Calculated properties

ordered Zr0.5Ti0.5Si2 (space group F222, #22), (001) biaxial strain, ε = +2.4%
functional: PET-OMAD-S (machine-learned potential)
volume: 15.7 Å³/atom

B2 RuTa (space group Pm-3m, #221)
functional: PBEsol
lattice constant a: 3.140 Å
density: 15.13 g/cm³
mean distance to the nearest neighbour: 2.719 Å
experimental value: a = 3.187 Å (diffraction); RuTa (L1_0, P4/mmm): density 14.83 g/cm³

ZnSr2N2 (space group I4/mmm, #139), (100) biaxial strain, ε = +1%
functional: PBEsol
remark: without LO-TO splitting
top optical phonon: 646 cm-1

SnPd2Eu2 (space group P4/mbm, #127)
functional: PBE+U
energy of formation: -0.66 eV/atom

Ni9PtFeMn (space group P4mm, #99), (110) biaxial strain, ε = -2.4%
functional: MACE-MPA-0 (machine-learned potential)
volume: 11.3 Å³/atom

WHfEuKO6 (space group F-43m, #216), external pressure of 4.5 GPa
functional: PBEsol
volume: 12.6 Å³/atom

double perovskite NbScBa2O6 (space group Fm-3m, #225)
functional: PBE
energy of formation: -3.11 eV/atom

rutile VO2 (space group P42/mnm)
functional: PBEsol
remark: doubtful
density of states within about 0.2 eV of the Fermi level: 0.808 states/eV per atom

B2 FeV
functional: LDA
net moment: 0.36 μB/atom
experimental value: net moment 0.41 μB/atom (roughly)

ordered Zr0.375Hf0.625Si (space group Pmm2, #25), external pressure of 2 GPa
functional: PBE
volume: 17.6 Å³/atom

AgNi (space group R-3m, #166), +1.5% strain applied along the [0001] axis
functional: EAM (force field)
lowest optical phonon at the zone centre (negative if imaginary): 88.09 cm⁻¹

wurtzite CdS, -1% strain applied along the [11-20] axis
functional: PBEsol
volume: 24.7 Å³/atom
experimental value: unstrained CdS (P63mc): volume 25.12 Å³/atom (diffraction)